Q: What does DFT (r2SCAN) give for Heusler LiAg2In?
A: The volume is 17.8 Å³ per atom.
Experimentally, LiAg2In (Fm-3m) has a volume of 17.72 Å³/atom (diffraction).

Q: What does DFT (PBEsol) give for B2 RuAl (under biaxial strain of -0.75% in the (110) plane)?
A: The electronic density of states near the Fermi level (within about 0.2 eV) is 0.767 states/eV per atom, the mean Fermi speed is 5.726 10⁵ m/s, the E_strain is 1.994 meV/atom and the direction-averaged in-plane stress σip (positive for tension) is -3.327 GPa.

Q: What does BEEF-vdW give for ZrPt2Se3Te3 [No. 156]?
A: The volume is 26.3 Å³ per atom.

Q: What does hybrid DFT (HSE06) give for GaAlS2Se [No. 8] (under biaxial strain of +0.5% in the (100) plane)?
A: The wavenumber of the lowest-lying optical phonon at the Brillouin zone centre (negative if imaginary) is 89.51 cm⁻¹.

Task: estimate the hybrid DFT (HSE06) result for AlSb [No. 194] (under biaxial strain of +2% in the (0001) plane, other dimensions fixed).
Answer: electronic density of states near the Fermi level (within about 0.2 eV) 0.299 states/eV per atom, mean Fermi speed 8.652 10⁵ m/s and direction-averaged in-plane stress σip (positive for tension) 2.793 GPa

Q: What does rVV10 give for SnPtS3Se [No. 8] (under uniaxial strain of +3% in the [001] direction)?
A: The wavenumber of the lowest-lying optical phonon at the Brillouin zone centre (negative if imaginary) is 84.56 cm⁻¹.

Task: estimate the optB88-vdW result for Ge2PN3 [P21] (remark: doubtful: it relaxed to a cell whose proportions differ from the given one's by over 8%).
Answer: enthalpy of mixing ΔH_mix from the Pa-3 end members GeN2 and GeP2 168.6 meV/atom

Task: estimate the AM05 result for MgGeN2 [No. 160].
Answer: incompressibility 126 GPa

Q: What does rev-vdW-DF2 give for SrRuCdH6 [No. 8]?
A: The volume is 11.0 Å³ per atom.

Task: estimate the hybrid DFT (HSE06) result for InBi3Ta4O16 [No. 1].
Answer: computed energy gap 4.17 eV

Q: What does DFT (r2SCAN) give for VSi4C5 [No. 156]?
A: The heat of formation is -0.22 eV atom⁻¹.

Task: estimate the MS0 result for YSc2InN4 [No. 99] (under biaxial strain of +0.75% in the (001) plane).
Answer: computed energy gap 0.95 eV

Q: What does HSEsol give for ordered Ba0.75Sr0.25Mg [No. 229]?
A: The incompressibility is 18 GPa.

Q: What does DFT (r2SCAN) give for Ba2LaBiO6 [C2/m] (remark: without LO-TO splitting)?
A: The maximum zone-center phonon frequency (no LO-TO splitting) is 647 cm⁻¹.

Q: What does optPBE-vdW give for Ni3Si2 [No. 166]?
A: The volume is 12.5 Å³ per atom.

Q: What does DFT (r2SCAN) give for wurtzstannite Cu2ZnSnS4?
A: The volume is 19.8 Å³ per atom.
As measured, Cu2ZnSnS4 (I-4) has a volume of 20.02 Å³/atom (293 K, diffraction).